Calculated properties

* Ca4Sn2Se7S (Pm): SevenNet-0 (machine-learned potential) polycrystalline transverse sound velocity 1.923 km/s, ΘD (elastic) 214.2 K
* Ti₃Cu₄Ge₂ (P6̄2m, #189): hybrid DFT (HSE06) mean atomic volume 14.1 Å3/atom
* Ti3InB (Pm-3m): DFT (LDA) lowest Γ-point phonon frequency excluding acoustic modes (imaginary reported as negative) 153.8 cm⁻¹
* Mg₂Si₂PSb₃ (C2, #5): PBEsol0+SOC calculated lowest direct band-gap energy E_dir 1.816 eV, Hill-averaged shear modulus GH 25.57 GPa, Hill Young's modulus EH 66.83 GPa, ν_VRH 0.307, longitudinal wave velocity of the polycrystalline aggregate 4.864 km/s, polycrystalline transverse sound velocity 2.567 km/s
* CmPd₂ (Fd3̄m, #227): DFT (r2SCAN) (remark: not the ground state) formation enthalpy -0.83 eV atom⁻¹
* CN (Pnnm, #58), [010] axis strained uniaxially by +0.5%: MACE-MPA-0+D3(BJ) (machine-learned potential) mean atomic volume 6.2 Å3/atom
* LaAgMo₂O₈ (I4̄, #82), biaxially strained by -1.5% in the (001) plane: DD-RSH-CAM calculated band gap Eg 5.37 eV
* Cs₂ZrBr₅I (I4mm, #107), biaxially strained by +0.8% in the (100) plane: rev-vdW-DF2 calculated lowest direct band-gap energy E_dir 2.180 eV
* ScZrIn (Cmcm, #63): DFT (PBEsol) DOS near EF (about ±0.4 eV) 1.195 states/eV per atom
* CaIr₂Ge₂ (Fmmm, #69): BLYP calculated band gap Eg 0.00 eV
* AuAlS₂ (P6₃/mmc, #194): DFT (r2SCAN) hole conductivity effective mass (directional harmonic mean) 0.632 mₑ
* NiAs-type TiS: DFT (r2SCAN) (remark: without LO-TO splitting) highest Γ-point phonon frequency 344 cm⁻¹
* Nb₂SiP (P4mm, #99): AM05 DOS near EF (about ±0.2 eV) 0.517 states/eV per atom, Fermi velocity averaged over the Fermi surface 4.165 10⁵ m/s
* Ga₅Si (P6̄2m, #189): hybrid DFT (HSE06) mean atomic volume 17.8 Å3/atom
* BiSbNb2O8 (Cm): DFT (PBEsol) hole conductivity effective mass (directional harmonic mean) 2.379 mₑ, maximum phonon frequency at Γ (simulation cell) 880.4 cm⁻¹
* Na₂CdZnP₂ (P6̄m2, #187): TASK (remark: doubtful) hole conductivity effective mass (directional harmonic mean) 0.220 mₑ
* WMoSe₄ (Cm, #8), external pressure of 4 GPa: optPBE-vdW mean atomic volume 19.9 Å3/atom
* RhNiMg₂ (P4/mmm, #123): MACE-MPA-0 (machine-learned potential) Hill-averaged shear modulus GH 46.31 GPa, Hill Young's modulus EH 119.9 GPa, C11 168.5 GPa, C12 37.39 GPa, C13 83.03 GPa, C33 132.0 GPa
* IrSi₂ (Pnnm, #58): HSE12s DOS near EF (about ±0.4 eV) 0.238 states/eV per atom
* PdPt₂Sb₂ (R3̄m, #166): AM05 (remark: without LO-TO splitting) highest Γ-point phonon frequency 179 cm⁻¹
* AgAlSiS₄ (I4̄, #82): DFT (r2SCAN) unit-cell parameter a 5.732 Å, unit-cell parameter c 9.427 Å, theoretical density 3.123 g/cm3, mean nearest-neighbour (NN) spacing 2.212 Å, shortest Si–X distance (X in the first shell) 2.134 Å, maximum first-shell Si–neighbour separation r_max 2.134 Å
* S (Cmcm, #63): r2SCAN+D3(BJ) mean atomic volume 23.7 Å3/atom; vs measured: S (Fddd): volume = 25.52 Å³/atom (diffraction)
* SrCa₃Zn₂ (P4mm, #99): PET-MAD-S 1.6 (machine-learned potential) lowest Γ-point phonon frequency excluding acoustic modes (imaginary reported as negative) 46.49 cm⁻¹
* ZrMnAu₄ (C2/m, #12): hybrid DFT (HSE06) formation enthalpy -0.49 eV atom⁻¹
* Cd4PbTe5 (R3m): hybrid DFT (HSE06) formation enthalpy -0.52 eV atom⁻¹
* PbAg₂S₂ (P3̄m1, #164): DFT (PBEsol) mean atomic volume 21.3 Å3/atom
* ZrTiSe₄ (P2/m, #10), biaxially strained by -3% in the (100) plane: rVV10 unit-cell parameter a 6.230 Å, unit cell dimension b 3.596 Å, unit-cell parameter c 6.232 Å, theoretical density 5.410 g/cm3, mean nearest-neighbour (NN) spacing 2.606 Å, shortest Zr–X distance (X in the first shell) 2.675 Å
* NbNi2Cu (P4/mmm), on the lattice of NbIr2Cu: MGGAC total magnetic moment per atom 0.51 μ_B/atom
* InGa₂AlAsP₃ (Cm, #8): DFT (r2SCAN) mean atomic volume 22.2 Å3/atom
* CdHg₄SeS₂Te₂ (Cm, #8): SevenNet-l3i5 (machine-learned potential) Hill-averaged shear modulus GH 12.14 GPa, Hill Young's modulus EH 33.04 GPa, maximum phonon frequency at Γ (simulation cell) 248.8 cm⁻¹, energy relative to the composition-weighted average of CdHg₄Se₃Te₂ and CdHg₄S₃Te₂ in their Cm forms -1.579 meV/atom, ν_VRH 0.361, longitudinal wave velocity of the polycrystalline aggregate 2.832 km/s
* Ta₂Nb₇ (C2/m, #12), (100) biaxial strain, ε∥ = +2%, ε⊥ = 0: DFT (PBEsol) (remark: without LO-TO splitting) highest Γ-point phonon frequency 184 cm⁻¹
* HfZrSn (I4mm, #107): OFR2 formation enthalpy -0.40 eV atom⁻¹